We ran r²SCAN on RbSbTeO6 (space group #163) and found that its formation energy is -1.49 eV/atom.

We ran r²SCAN on Nb2CaO4 (space group #35) and found that its magnetic moment per atom is 0.00 Bohr magnetons per atom.

We ran PBEsol on Ta2Cu3O8 (space group #2) and found that its shear modulus of elasticity is 51 GPa and its Young modulus is 134 GPa.

When ReNb3AgY11O28 (space group #1) is calculated with HSE06, the formation energy is -3.18 eV/atom.

We ran r²SCAN on Hf4CaCN4(0001) surface (space group #166) (remark: on (0001), N next to Ca, H to Ca and N) and found that its activation barrier Ea for NH3(ads) dissociation calculated with the r2SCAN functional is 0.75 eV and its energy of the NH3 dissociation transition state with the r2SCAN functional is -0.26 eV.

When Y8O12F2 (space group #12) is calculated with HSE06, the calculated electronic band gap is 5.78 eV.

When Si4N5 (space group #12) (compare: mixture) is calculated with LDA against the same mixture relaxed again, the ΔE_LDA vs. competing-phase mixture is 80 meV/atom.

When Zn3Ta8(0 0 1) surface (space group #12) is calculated with r²SCAN (remark: on (001), next to Zn), the kinetic barrier to dissociative adsorption of H2O gas with the r2SCAN meta-GGA is 0.44 eV, the activation barrier Ea for H2O(ads) dissociation calculated with the r2SCAN functional is 0.84 eV, the energy of the H2O dissociation transition state with the r2SCAN functional is 0.44 eV and the r2SCAN energy of H2O fragments coadsorbed on neighboring sites is -0.86 eV.

When PdNiAs4 (space group #14) is calculated with r2SCAN+rVV10, the shear modulus of elasticity is 69 GPa and the Young modulus is 175 GPa.

When GaNiMg (space group #129) is calculated with PBEsol, the magnetic moment per atom is 0.00 Bohr magnetons per atom.

We ran r2SCAN+rVV10 on IrSb2 (space group P21/c) and found that its formation energy is -0.43 eV/atom.

When V2CeO7 (space group #205) is calculated with r2SCAN+U, the calculated electronic band gap is 2.26 eV.

When LaSr4AsSe4 (space group #87) is calculated with r2SCAN+rVV10, the magnetic moment per atom is 0.00 Bohr magnetons per atom.

When tin(IV) selenide (space group #62) (pH: 7) is calculated with a Pourbaix diagram (r2SCAN+rVV10, with tabulated energies of ions and oxides), the Pourbaix decomposition energy at pH 7 and 1.23 V is 3.63 eV/atom, the dissolved plus gaseous atom fraction on an O- and H-free basis (pH = 7, E = 1.23 V) is 67 % and the volume of oxygen-bearing solid decomposition products relative to the original volume at 1.23 V and pH 7 is 0.5.

We ran r2SCANh on NaZn5V5O17(SO4) (space group P1) and found that its formation energy is -2.15 eV/atom.

We ran r2SCAN+rVV10 on Zr4Sc3CsN8 (space group #166) and found that its magnetic moment per atom is 0.00 Bohr magnetons per atom.

When N-niobia (space group #12) is calculated with DD-r2SCANH with spin-orbit coupling, the smallest vertical gap relative to the band gap Eg, both from DD-r2SCANH is 0.46 eV.

We ran r²SCAN on SrPoO3 (space group #33) and found that its formation energy is -1.98 eV/atom.

When the (001) surface of Zr2OsPd2Cd2 (space group I4/mmm) is calculated with r²SCAN, the work function φ is 3.68 eV.

When Ta3HfCu3O12 (space group #148) is calculated with r²SCAN, the bulk modulus K is 227 GPa.

When CaMgS2 (space group Pmmn) is calculated with r²SCAN, the hydrogenic donor ionization energy ED is 36.3 meV, the orbit radius of a donor electron in the hydrogenic model is 11.5 Å and the static dielectric constant for point-charge screening is 17.5.

When the (0001) surface of H6Si2C2O3 (space group P321) is calculated with r2SCAN+rVV10, the IE (semilocal DFT) is 6.98 eV and the electron affinity χ from a semilocal functional is 1.24 eV.

We ran HSE06+D3 on Re7InTe8Se8Cl32 (space group #1) and found that its calculated Eg (direct) is 1.65 eV and its theoretical density is 4.56 g/cm³.

When BaTl2Te2 (space group #166) is calculated with HSE06, the calculated Eg (direct) is 2.15 eV and the calculated band-gap energy (incl. SOC) is 1.56 eV.

We ran r²SCAN on GaPd5As (space group #123) and found that its magnetic moment per atom is 0.00 Bohr magnetons per atom.

We ran r2SCAN+rVV10 on Sn2TlMg2As5 (space group #21) and found that its formation energy is -0.30 eV/atom.

We ran r²SCAN on NbHf2Sb2 (space group #129) and found that its V/N is 21.8 Å^3/atom.

We ran r²SCAN on Pt2LaSi2 (space group #129) and found that its formation energy is -1.19 eV/atom.

When Zn2SiO4 (space group I-42d) is calculated with r2SCAN+rVV10, without spin-orbit coupling, over all directions, the average electron effective mass is 0.36 m₀.

When Mn3Co2As5 (space group R-3m) is calculated with r²SCAN, the shear modulus of elasticity is 54 GPa and the Young modulus is 139 GPa.

When MgGa2GeN4 (space group Pmn21) is calculated with DD-RSH-CAM with spin-orbit coupling, the calculated electronic band gap is 4.18 eV.

When SF8 (space group #63) is calculated with r2SCAN+rVV10, the magnetic moment per atom is 0.00 Bohr magnetons per atom.